Simulation summary

PBE gives NaLiC2 (space group Imm2, orthorhombic) an electron effective mass of 0.80 m_e.
As measured, unstrained AlAs (zinc blende, F-43m) has a highest zone-centre phonon of 363 cm⁻¹ (Raman). PBEsol predicts that AlAs (-4.5% (110) biaxial strain) (remark: without LO-TO splitting) has a highest-frequency Γ mode without LO–TO splitting of 380 cm^-1.
r2SCAN gives Ga4PAs2Sb (space group Pm, monoclinic) (-1.5% (100) biaxial strain) a computed minimum direct band gap of 0.280 eV.
PBE predicts that LaAgTi2O6 (space group P4/mmm, tetragonal) (remark: doubtful) has a hole effective mass m_h* harmonically averaged over directions of 1.521 m_e.
rSCAN gives Hg2O (space group Pn-3m, cubic) (remark: doubtful) an electronic DOS in a window of about ±0.2 eV centered on the Fermi energy of 0.227 states/eV per atom.
PBE predicts that GeHfCSn (space group P3m1, trigonal) (remark: doubtful) has an electronic DOS in a window of about ±0.4 eV centered on the Fermi energy of 0.371 states/eV per atom.
rSCAN gives TaGe (space group Pm, monoclinic) an electronic DOS in a window of about ±0.4 eV centered on the Fermi energy of 0.498 states/eV per atom.
rigid-ion Morse (force field) predicts that GeSiO4 (space group Cmmm, orthorhombic) (-2% [100] uniaxial strain) has a V/N of 8.8 Å³/atom.
WC predicts that SrCaRu2O6 (space group Imm2) (+2% uniaxial strain along [100], other dimensions held) has a total magnetic moment per atom of 0.37 Bohr magnetons per atom.
r2SCAN gives Hf3SiO8 (space group Immm, orthorhombic) (-2.25% equibiaxial strain in (100), other strain components zero) a computed band-gap energy of 3.44 eV.
HSE06 gives inverse perovskite Sr3SnO a computed band-gap energy of 0.20 eV.
PBEsol predicts that a freestanding sheet of Bi2S3 (in-plane ε_xx = ε_yy = +1.2%) has an ionisation energy of 6.43 eV.
PET-OMAD-S (machine-learned potential) predicts that HfMo3N4 (space group P-3m1, trigonal) (-4.5% (0001) biaxial strain) has a V/N of 9.6 Å³/atom.
MS2 gives ZrGeSi2O8 (space group C2, monoclinic) (remark: doubtful: it includes the strain energy of another functional's geometry) an E_form of -2.52 eV atom⁻¹.
PBE gives Al3P2As (space group P3m1, trigonal) (-1.2% [0001] uniaxial strain) a total energy per atom referenced to zero strain of 1.353 meV atom⁻¹ and a longitudinal stress in uniaxial tension (+) or compression (−) of -1.664 GPa.
optB88-vdW gives Na6SiTe (space group P-6m2, hexagonal) (remark: doubtful: the cell isn't fully relaxed) a computed band-gap energy of 0.00 eV.
SevenNet-0 (machine-learned potential) predicts that Ta2O5 (space group Pbam) has a ΔE (vs. I4/mmm phase) of -37.93 meV atom⁻¹.
PBEsol gives PtNiSi2 (space group Pmc21, orthorhombic) (under 10 GPa pressure) a V/N of 12.7 Å³/atom.
r2SCAN gives GeSi7C8 (space group Pm, monoclinic) a lowest optical phonon frequency at Γ (imaginary shown as negative) of 167.8 cm^-1, an average electronic part of the relative permittivity of 6.744 and a static refractive index n(0) averaged over directions of 2.597.
MACE-MPA-0 (machine-learned potential) predicts that Pt4Pd3NiSi8 (space group Pm) (+3% biaxial strain in the (001) plane, other dimensions held) has a total energy per atom referenced to zero strain of 27.18 meV atom⁻¹ and a mean in-plane stress (negative in compression) of 8.957 GPa.
LDA gives a freestanding sheet of HfZrN2I2 a unit-cell parameter a of 3.652 angstrom, an average distance from each atom to its closest neighbor of 2.424 angstrom and a separation of the outermost nuclei along the surface normal of 6.852 angstrom.
PBE predicts that CoPd2Ni (space group P4/mmm) (+3% biaxial strain in the (110) plane, other dimensions held) has an average distance from each atom to its closest neighbor of 2.696 angstrom, a shortest Co–neighbor distance in the first coordination shell of 2.696 angstrom and a largest Co–ligand distance in the first coordination shell of 2.784 angstrom.
LDA predicts that Li2SeO3 (space group Cc, monoclinic) has a lowest optical phonon frequency at Γ (imaginary shown as negative) of 83.07 cm^-1, an average electronic part of the relative permittivity of 3.441 and a static refractive index n(0) averaged over directions of 1.855.
PBE predicts that CdMnAsCl (space group R3m, rhombohedral) (+1% (10-10) biaxial strain) (remark: not the ground state) has a unit-cell parameter a of 4.229 angstrom, a lattice constant c of 21.37 angstrom, a crystallographic density D_x of 4.135 g/cm^3, an average distance from each atom to its closest neighbor of 2.543 angstrom, a shortest Mn–neighbor distance in the first coordination shell of 2.508 angstrom and a largest Mn–ligand distance in the first coordination shell of 2.573 angstrom.
PBE0@PBE predicts that ZrGeTe4 (space group Cmc21, orthorhombic) has a computed minimum direct band gap of 1.362 eV.
In experiments on Cd0.25Zn0.75S (alloy, P63mc), the band gap is 3.2 eV (film, optical absorption). HSE06@PBE gives CdZn3S4 (space group P3m1) (-0.75% biaxial strain in the (10-10) plane) a computed band-gap energy of 2.54 eV.
RPBE gives CoIr2Si6 (space group P-3m1) (on the lattice of CoNi2Si6) an electronic DOS in a window of about ±0.2 eV centered on the Fermi energy of 0.280 states/eV per atom.
r2SCAN predicts that HfZrN (space group Pm, monoclinic) has a V/N of 15.7 Å³/atom.
r2SCAN+rVV10 gives Mg6ZnO7 (space group R-3m) (remark: doubtful: it includes the strain energy of another functional's geometry) an E_form of -2.82 eV atom⁻¹.
SevenNet-l3i5 (machine-learned potential) predicts that PbTiO2Te (space group P4mm, tetragonal) has a G_H of 21.57 GPa, a polycrystalline Young's modulus (Hill) of 58.49 GPa, a C11 of 129.8 GPa, a C12 of 68.95 GPa, a C13 of 46.64 GPa and a C33 of 69.02 GPa.
When AlN (P63mc) is measured, the volume is 10.43 Å³/atom (diffraction). PBE+D3(BJ)-ATM predicts that layered hexagonal AlN (space group P63/mmc) has a V/N of 9.8 Å³/atom.
PBEsol gives In2SbAlN4 (space group I-4, tetragonal) a crystallographic density D_x of 6.104 g/cm^3, an average distance from each atom to its closest neighbor of 2.024 angstrom, a unit-cell parameter a of 4.906 angstrom, a lattice constant c of 9.819 angstrom and an avg. NN distance at the Sb site (4 neighbors) of 2.251 angstrom.